| Compound | Space group | System | Functional | Remark | Result | measured |
|---|---|---|---|---|---|---|
| orthorhombic barium titanium oxide BaTiO₃ | Cmcm | at 4 GPa | PBEsol | - | density 6.137 g/cm³; mean distance to the nearest neighbour 2.100 Å; shortest distance from Ti to another atom 1.948 Å | BaTiO3 (P4mm) at ambient pressure: density 6 g/cm³ (300 K) |
| orthorhombic Au₂SO₄ | Fddd | - | PBE+D3(BJ) | without LO-TO splitting | top optical phonon 998 cm-1 | - |
| Si2GeO6 | C222 | +1% uniaxial strain along [100] | PBEsol+D3 | - | energy relative to the unstrained cell 0.450 meV/atom; uniaxial stress, positive in tension 1.018 GPa | - |
| wurtzite CdTe | - | at 1.5 GPa | Stillinger-Weber (force field) | - | volume 33 Å³/atom | CdTe (F-43m) at ambient pressure: volume 34.01 Å³/atom (diffraction) |
| tetragonal magnesium lanthanum aluminum oxide MgLaAlO₄ | I4mm | - | mBJ | - | mean electron mass 0.65 m_e | - |
| BaTeSe | Fmmm | - | PBEsol | - | longest distance from Te to its first shell of neighbours 2.758 Å | - |
| tetragonal cadmium tin antimonide CdSnSb₂ | I4̄2d | - | PBEsol | - | energy of formation 0.0 eV/atom | - |
| monoclinic B₃PAsSb | Cm | - | PET-OMat-S (machine-learned potential) | - | volume 14 Å³/atom | - |
| orthorhombic bismuth niobium zirconium hydride BiNbZr₂H₆ | Amm2 | at 1.5 GPa | LAK | - | density of states within about 0.2 eV of the Fermi level 0.357 states/eV per atom | - |
| trigonal cadmium zinc telluride CdZnTe₂ | P3m1 | - | HSE06@PBE | - | computed smallest direct gap 1.547 eV | - |
| rhombohedral indium aluminum telluride InAlTe₂ | R3̄m | - | PET-MAD-S 1.6 (machine-learned potential) | - | volume 29 Å³/atom | - |
| tetragonal NbCo₂Ru intermetallic | P4/mmm | - | SevenNet-0 (machine-learned potential) | - | energy of formation -0.1 eV/atom | - |
| hexagonal WPBr | P6̄m2 | at 1 GPa | PBE+D3(BJ) | - | lattice constant a 3.154 Å; lattice constant c 12.22 Å; density 9.299 g/cm³; mean distance to the nearest neighbour 2.542 Å; mean distance from the Br site to its 3 nearest neighbours 2.642 Å | - |
| C14 YOs₂ | - | -4.5% biaxial strain in the (0001) plane | PET-OMAD-S (machine-learned potential) | - | energy relative to the unstrained cell 75.76 meV/atom; mean in-plane stress, positive in tension -17.43 GPa | - |
| GeSiO4 | P-3m1 | - | PBE+D3 | - | computed smallest direct gap 3.678 eV | - |
| orthorhombic TbRh₄Co intermetallic | Cmcm | - | PBE | - | energy of formation -0.2 eV/atom | - |
| orthorhombic niobium molybdenum nitride NbMoN₂ | Imm2 | - | MACE-MPA-0 (machine-learned potential) | - | bulk modulus 383 GPa | - |
| tetragonal manganese zinc tin carbide Mn₆ZnSnC₂ | P4/mmm | +3.6% uniaxial strain along [100] | PBEsol | - | lattice constant c 7.588 Å; density 7.855 g/cm³; mean distance to the nearest neighbour 2.067 Å; shortest distance from C to its first shell of neighbours 1.884 Å; longest distance from C to its first shell of neighbours 1.978 Å; mean transverse strain -0.696 % | - |
| 2H-WSe₂ | - | -1% biaxial strain in the (0001) plane | rev-vdW-DF2 | without LO-TO splitting | top optical phonon 303 cm-1 | unstrained WSe2 (P63/mmc): highest zone-centre phonon 310 cm⁻¹ (resonant Raman scattering) |
| rhombohedral MoS₂ | - | - | PBE | - | computed smallest direct gap 1.772 eV | - |
| hexagonal Gd₅CuBi₃ intermetallic | P6̄2m | - | PBE+U | - | net moment 4.4 μB/atom | - |
| monoclinic cadmium zinc sulfide Cd₂ZnS₃ | C2 | +2% biaxial strain in the (001) plane, other dimensions held | PBE | - | hole mass (harmonic mean over directions) 0.318 m_e | - |
| trigonal magnesium cadmium zinc telluride MgCdZnTe₃ | P3m1 | +0.5% biaxial strain in the (0001) plane | SevenNet-l3i5 (machine-learned potential) | - | energy relative to the unstrained cell 0.348 meV/atom; mean in-plane stress, positive in tension 0.334 GPa | - |
| wurtzite CuI | - | - | PBE | doubtful | static permittivity 8 | CuI (F-43m): static permittivity 6.5 (experimental value quoted from Hanson et al.) |
| tetragonal zirconium titanium oxide ZrTiO₄ | I4̄m2 | +2% biaxial strain in the (001) plane, other dimensions held | GW (G0W0 from PBE) | - | computed smallest direct gap 3.835 eV | unstrained ZrTiO4 (alloy, Pbcn): band gap 3.65 eV (diffuse reflectance at room temperature) |
| tetragonal hafnium zirconium oxide HfZrO₄ | I4₁/a | +2.4% uniaxial strain along [001] | HSE06@PBE | - | computed smallest direct gap 6.405 eV | - |
| orthorhombic GeIn₂S₂Te₂ | Imm2 | - | MACE-MPA-0 (machine-learned potential) | - | volume 27 Å³/atom | - |
| orthorhombic platinum nickel silicide PtNiSi₂ | Pmc2₁ | - | PBEsol | - | longest distance from Ni to its first shell of neighbours 2.779 Å | - |
| monoclinic hafnium zirconium oxide HfZr₃O₈ | Pm | +2.4% biaxial strain in the (001) plane | PBEsol | - | hole mass (harmonic mean over directions) 3.244 m_e; energy relative to the unstrained cell 10.16 meV/atom; mean in-plane stress, positive in tension 5.774 GPa | - |
| tetragonal titanium niobium carbide TiNbC₂ | P4/mmm | - | PET-MAD-S 1.6 (machine-learned potential) | - | elastic constant C44 145.0 GPa; Poisson's ratio (Hill average) 0.206; longitudinal speed of sound in a polycrystal 8.751 km/s; transverse speed of sound in a polycrystal 5.323 km/s; elastic Debye temperature 792.6 K | - |
| monoclinic cobalt platinum nickel silicide CoPtNi₂Si₄ | Pm | +1.2% biaxial strain in the (001) plane | PBEsol | - | density of states within about 0.2 eV of the Fermi level 0.283 states/eV per atom; energy relative to the unstrained cell 3.662 meV/atom; mean in-plane stress, positive in tension 3.760 GPa | - |
| orthorhombic HfWSiPd | Pmmm | - | PET-OMAD-S (machine-learned potential) | - | shear modulus (Hill average) 80.78 GPa; Young's modulus (Hill average) 212.8 GPa; Poisson's ratio (Hill average) 0.318; longitudinal speed of sound in a polycrystal 4.779 km/s; transverse speed of sound in a polycrystal 2.471 km/s; elastic Debye temperature 329.7 K | - |